- 9R-BaRuO3 (space group R-3m): HSEsol (remark: in its own antiferromagnetic order) net moment 0.0 μB per atom [expt.: BaRuO3 (3C cubic perovskite, Pm-3m): saturation moment per atom 0.16 μB]
- rock-salt VN (space group Fm-3m): DFT (LDA) net moment 0.0 μB per atom